First-principles data

compound; symmetry; case; experimental value; method; volume per atom [Å³ per atom]
AuAgIr2Lu4C2; I4/mmm, #139; -; -; PBEsol; 18
BiInY2O7; Ama2, #40; -; -; PBEsol; 13
MgBaSi; Pnma, #62; -; MgBaSi (P4/nmm): volume 27.88 Å³/atom (diffraction); PBEsol; 27
epsilon-cobalt monosilicide; -; uniaxial strain ε = +3% along [111]; -; WC; 11
WZnSrO5; C2/c, #15; -; -; r2SCAN; 14
Al6IrAgNi2Pt2; I4mm, #107; -; -; HSE06; 14
CdLi2I4; P-42m, #111; +1.2% isotropic strain within the (001) plane; -; r2SCAN; 38
CrMoV2; F-43m, #216; +3% isotropic strain within the (001) plane; -; MS1; 14